{"compound": "La2Ag3Al", "space_group": "Fmmm", "system": "+4.5% shear strain between [001] and [010]", "method": "vdW-DF-cx", "theoretical band gap [eV]": 0.00}
{"compound": "orthorhombic CrFeIr2", "space_group": "Pmmm", "method": "PBEsol", "remark": "doubtful: it relaxed to a cell whose proportions differ from the given one's by over 8%", "bulk modulus [GPa]": 278}
{"compound": "Y2ScInN4", "space_group": "I-4m2", "method": "r2SCAN", "onset of strong absorption (10 per μm) [eV]": 2.195, "reflectance at 589 nm [%]": 30.27, "refractive index at 589 nm": 3.398, "extinction coefficient at 589 nm": 0.387, "refractive index at 193 nm": 2.290, "extinction coefficient at 193 nm": 1.425}
{"compound": "tetragonal Sc2SnTe", "space_group": "I-42d", "method": "PBEsol", "remark": "without LO-TO splitting", "top optical phonon [cm⁻¹]": 232}
{"compound": "tetragonal HfIr", "space_group": "P4/mmm", "method": "LDA", "volume [Å³ per atom]": 16.5}
{"compound": "monoclinic Ag3Au2Sc2", "space_group": "C2/m", "method": "LDA", "density of states within about 0.2 eV of the Fermi level [states/eV per atom]": 0.381}
{"compound": "tetragonal CaNi2O4Sb2Se2", "space_group": "I4/mmm", "system": "-1.2% uniaxial strain along [110]", "method": "r2SCAN+rVV10", "mean transverse strain [%]": 0.298}
{"compound": "rhombohedral GdS2Tl", "space_group": "R-3m", "experimental value": "a = 4.048, c = 22.4 Å (diffraction)", "method": "PBEsol", "lattice constant a [Å]": 4.006, "lattice constant c [Å]": 22.05, "density [g/cm³]": 6.921, "mean distance to the nearest neighbour [Å]": 2.859}
{"compound": "Cu2CdGeSeS3", "space_group": "Cm", "system": "Cm order with 50% unlike pairs", "method": "MACE-MPA-0 (machine-learned potential)", "volume [Å³ per atom]": 21.2}
{"compound": "monoclinic Ag6O7Si2", "space_group": "P2/c", "method": "GW (G0W0@PBEsol)", "remark": "doubtful: the cell may not be fully relaxed", "median energy of the optical transitions [eV]": 6.810}
{"compound": "monoclinic BaCa5O6", "space_group": "C2/m", "system": "-1.5% biaxial strain in the (001) plane", "method": "PBEsol", "energy relative to the unstrained cell [meV/atom]": 4.831, "mean in-plane stress, positive in tension [GPa]": -3.306}
{"compound": "trigonal S2Se2WZr", "space_group": "P3m1", "method": "rev-vdW-DF2", "energy of formation [eV per atom]": -0.96}
{"compound": "monoclinic Cl4Hf", "space_group": "P2/c", "system": "+1% biaxial strain in the (001) plane", "method": "LDA", "mean electron mass [electron masses]": 2.52}
{"compound": "rhombohedral Be2Hg3Se2Te3", "space_group": "R3m", "method": "HSEsol", "theoretical band gap [eV]": 0.35}
{"compound": "Cr2Ir", "space_group": "Fd-3m", "system": "+0.5% biaxial strain in the (001) plane", "method": "r2SCAN", "theoretical band gap [eV]": 0.00}
{"compound": "PdPt5", "space_group": "C2/m", "system": "-2.25% uniaxial strain along [010]", "method": "MS-PBEl", "density of states within about 0.2 eV of the Fermi level [states/eV per atom]": 1.703}
{"compound": "tetragonal GeO4Zr", "space_group": "I4_1/amd", "method": "PBEsol", "elastic Debye temperature [K]": 582.5}
{"compound": "tetragonal Ni2PdTa", "space_group": "P4/mmm", "system": "on the lattice of TaFeNi2", "method": "PBEsol", "net moment [μB per atom]": 0.00}
{"compound": "monoclinic Pt3Se8Ta", "space_group": "C2/m", "system": "+1.6% uniaxial strain along [001], other dimensions held", "method": "rVV10", "density of states within about 0.4 eV of the Fermi level [states/eV per atom]": 0.350, "energy relative to the unstrained cell [meV/atom]": 2.243, "uniaxial stress, positive in tension [GPa]": 1.856}
{"compound": "rhombohedral Al7As4Sb3", "space_group": "R3", "method": "HSE06", "mean electron mass [electron masses]": 0.32}
{"compound": "rhombohedral CMo2Zn", "space_group": "R-3m", "method": "r2SCAN", "density of states within about 0.2 eV of the Fermi level [states/eV per atom]": 0.688, "mean Fermi velocity [10⁵ m/s]": 3.894, "shear modulus (Hill average) [GPa]": 79.12, "Young's modulus (Hill average) [GPa]": 207.7, "elastic constant C11 [GPa]": 331.7, "elastic constant C12 [GPa]": 76.11}
{"compound": "orthorhombic Cd2PtSn", "space_group": "Cmc2_1", "method": "r2SCAN", "density of states within about 0.2 eV of the Fermi level [states/eV per atom]": 0.332}
{"compound": "rhombohedral Al5AsGa2P6", "space_group": "R3m", "system": "at 2 GPa", "method": "PBEsol", "volume [Å³ per atom]": 20.2}
{"compound": "Fr2AgF6", "space_group": "Fm-3m", "method": "PET-MAD-S 1.6 (machine-learned potential)", "energy of formation [eV per atom]": -2.06}
{"compound": "tetragonal CoNiSn2Sr", "space_group": "P4/nmm", "system": "-0.5% biaxial strain in the (001) plane", "method": "r2SCAN", "strain normal to the (001) plane [%]": 0.666}
{"compound": "tetragonal Co4Pd4PtRu4", "space_group": "I4/m", "system": "on the lattice of Co4Pd4PtNi4", "method": "PBEsol", "remark": "doubtful", "net moment [μB per atom]": 0.44}
{"compound": "trigonal As2Cu2La", "space_group": "P-3m1", "method": "MACE-MPA-0 (machine-learned potential)", "volume [Å³ per atom]": 20.4}
{"compound": "rhombohedral BaF6Ru", "space_group": "R-3m", "method": "vdW-DF", "remark": "doubtful: the gap is so narrow that the bands may be crossed or inverted", "theoretical band gap [eV]": 0.06}
{"compound": "monoclinic Cd6Se5Te", "space_group": "C2/m", "system": "at 2 GPa", "method": "PBEsol", "density of states within about 0.4 eV of the Fermi level [states/eV per atom]": 0.278}
{"compound": "wurtzite ZnO", "space_group": "P63mc", "system": "+2.25% shear strain between [11-20] and [1-100]", "experimental value": "unstrained ZnO (wurtzite, P63mc): hole mass = 0.59 m_e", "method": "TASK", "hole mass (harmonic mean over directions) [m_e]": 0.836}
{"compound": "orthorhombic Ag2Au3Zn", "space_group": "Cmmm", "method": "PBEsol", "volume [Å³ per atom]": 16.3}
{"compound": "PdZrMoSe6", "space_group": "P3m1", "method": "r2SCAN+rVV10", "density [g/cm³]": 6.334, "mean distance to the nearest neighbour [Å]": 2.580, "lattice constant a [Å]": 3.623, "lattice constant c [Å]": 17.70, "mean distance from the Pd site to its 6 nearest neighbours [Å]": 2.492}